Simulation summary

1. In3Al3P2Sb4 (space group P3m1), external pressure of 3 GPa: HISS computed minimum vertical band gap 0.582 eV
2. MgCd2S2Se (space group I-4m2), (001) biaxial strain, ε = +2.4%: PET-MAD-S 1.6 (machine-learned potential) lattice thermal conductivity at 300 K, averaged over x, y and z 7.546 W/(m·K), lattice thermal conductivity perpendicular to the c axis at 300 K 8.465 W/(m·K), isotropic average of the lattice thermal conductivity tensor at 300 K in the absence of isotopic disorder 7.746 W/(m·K)
3. Ga4BAs5 (space group I-4m2), -2% uniaxial deformation along [100]: HSE computed minimum vertical band gap 1.073 eV, energy difference ΔE with respect to the unstrained lattice 3.763 meV/atom, σ_uniaxial (tensile > 0) -2.922 GPa
4. 4H-SiC, (11-20) biaxial strain, ε = -1.5%: PBEsol+D3 computed bandgap 2.0 eV [observed: unstrained SiC (4H, P63mc): band gap 3.26 eV (300 K)]
5. BaRhAg2 (space group R-3m): HSE heat of formation -0.1 eV per atom
6. NaTbO2 (space group I41/amd), (001) biaxial strain, ε = +1%: r²SCAN (remark: without LO-TO splitting) highest phonon wavenumber at q = 0 (without LO–TO splitting) 418 cm⁻¹
7. Nb2V3Al (space group R-3m): r²SCAN+SOC volume per atom 15 Å³/atom
8. TaMoPt4 (space group Pmmm): vdW-DF3-opt1 volume per atom 15 Å³/atom
9. GaB2P2Sb (space group P3m1): SCAN CBM effective mass 0.33 m_e
10. SrPd2P4 (space group I4/mmm): HSE minimum optical phonon frequency ω_min at the Γ point (imaginary modes negative) 67.92 cm⁻¹
11. Au2Al2Se3Te (space group C2): OFR2 heat of formation -0.5 eV per atom
12. Cu2GeS4 (space group I-42m): r²SCAN computed bandgap 0.0 eV
13. Fe3MnB2 (space group Fmm2): HISS volume per atom 10 Å³/atom
14. Hf2TiAl (space group P4/mmm): SCAN+rVV10 heat of formation -0.3 eV per atom
15. PtAg5 (space group P-62m): LDA+SOC density of states within about 0.2 eV of the Fermi energy 0.318 states/eV per atom
16. B2NP (space group P-4m2): PBEsol+D4 C13 131.6 GPa, C33 486.5 GPa, C44 244.2 GPa, ν_VRH 0.159, estimated Vickers hardness (empirical correlation) 32.53 GPa, isotropic aggregate V_P 12.72 km/s
17. Pd4Ni (space group Immm): GGA-PBEsol isotropic aggregate V_P 5.010 km/s, isotropic aggregate V_S 2.371 km/s, Debye temperature from elastic constants 330.7 K
18. CaAu2Ag2 (space group I4/mmm): PET-OMat-S (machine-learned potential) (remark: without LO-TO splitting) highest phonon wavenumber at q = 0 (without LO–TO splitting) 144 cm⁻¹
19. SbGaS3 (space group R3c): HSE heat of formation -0.3 eV per atom
20. MgAgSn (space group F-43m): vdW-DF (remark: doubtful: it includes the strain energy of another functional's geometry) heat of formation -0.1 eV per atom
21. LiAgIn2S4 (space group I-4): PET-MAD-S 1.6 (machine-learned potential) minimum optical phonon frequency ω_min at the Γ point (imaginary modes negative) 48.24 cm⁻¹
22. ScCo3B2 (space group P6/mmm): r²SCAN volume per atom 10 Å³/atom [observed: volume 10.27 Å³/atom (diffraction)]
23. BaMnNiAs2 (space group F222): r²SCAN (remark: doubtful) density of states within about 0.4 eV of the Fermi energy 0.483 states/eV per atom, DOS spin polarization near E_F 67.78 %, maximum local spin moment 3.689 μ_B
24. InVO4 (space group Cmcm): r²SCAN calculated density 4.690 g/cm³, average nearest-neighbour interatomic distance 1.776 Å, cell length a 5.745 Å, b 8.523 Å, length of lattice vector c 6.645 Å, average distance from the In site to its 6 nearest neighbors 2.165 Å [observed: a = 5.733, b = 8.501, c = 6.559 Å (powder XRD, on the paper's own axes); InVO4 (phase not stated): density 4.61 g/cm³ (crystalline phase)]